| Formula | Symmetry | System | Functional | Remark | Computed Eg [eV] | measured |
|---|---|---|---|---|---|---|
| GeZr2S3Se3 | P3m1 | +1.5% isotropic strain within the (10-10) plane | r²SCAN | doubtful: the gap is so narrow that the bands may be crossed or inverted | 0.08 | - |
| BaNiGa | P-6m2 | - | HSE | - | 0.00 | - |
| CsCuO | Cmcm | - | DD-PBE0 | - | 3.19 | - |
| SnZnSe2 | P63mc | - | r2SCAN+rVV10 | - | 0.41 | - |
| TiAuAl | Immm | - | HSE | - | 0.00 | - |
| CdB | R-3m | lattice fixed to that of MgB | WC | - | 0.00 | - |
| GaAl2As3 | P3m1 | +0.8% isotropic strain within the (11-20) plane | r²SCAN | - | 1.44 | - |
| Rb2LaAgI6 | P-3m1 | - | WC | - | 2.36 | - |
| HfMoCu | P4/nmm | - | PBEsol+DMFT | - | 0.00 | - |
| Sn3TeSe8 | R-3m | +0.75% shear strain between [11-20] and [0001] | HSE06+D3(BJ) | doubtful: the gap is so narrow that the bands may be crossed or inverted | 0.07 | - |
| Hf2CSb | R-3m | - | HSE | - | 0.00 | - |
| antiperovskite Ba3SnO | Pm-3m | - | GGA-PBEsol | - | 0.00 | - |
| HfSn3S5Se3 | R3m | - | GGA-PBEsol | - | 0.18 | - |
| GaAl6N3As4 | R3m | - | HISS | - | 0.00 | - |
| PdCu4Bi | F-43m | - | r2SCAN-L | - | 0.00 | - |
| Al5C3N | P63mc | +3% isotropic strain within the (10-10) plane | GW (G0W0@PBEsol) | - | 1.28 | unstrained Al5C3N (alloy, P63/mmc): band gap 2.2 eV |
| Ti3MoCo2 | P4/mmm | - | HSE | - | 0.00 | - |
| ordered PbS0.4Te0.6 | C2/m | - | PBEsol+SOC | doubtful: the gap is so narrow that the bands may be crossed or inverted | 0.03 | - |
| SbRh3 | Pm-3m | +1.2% isotropic strain within the (001) plane | HISS | - | 0.00 | - |
| PdNiGe | P4/nmm | +0.5% uniaxial strain along [110] | HSE | - | 0.00 | - |
| ScBrI2 | C2/m | at 6 GPa | DSH | - | 2.56 | - |
| NbTa5 | Cmmm | - | HSE | - | 0.00 | - |
| Ir4Sb4TeSe3 | R3 | - | r²SCAN | - | 1.22 | - |
| Nb8Hf | I4/mmm | on the lattice of Nb8V | rev-vdW-DF2 | - | 0.00 | - |
| BaZrP2O8 | P-3m1 | - | r2SCAN+D3(BJ) | - | 4.54 | - |
| Ba2TiTaO6 | Fm-3m | - | DFT-LDA | - | 0.00 | - |
| Ba2Au2Sn | Immm | +3% biaxial strain in the (100) plane | LDA (VWN) | - | 0.00 | - |
| LiF2 | P-1 | - | HSE | - | 4.39 | - |
| Ga3BP4 | R3m | uniaxial strain ∥ [0001]: -1% | evGW@r2SCAN | - | 1.75 | - |
| CuGeSb | P213 | - | mBEEF | - | 0.00 | - |
| MAX-phase Ta2GaC | - | +2.4% isotropic strain within the (0001) plane | HSE | - | 0.00 | - |
| MgZrZnSn | Pmmm | - | DFT-LDA | - | 0.00 | - |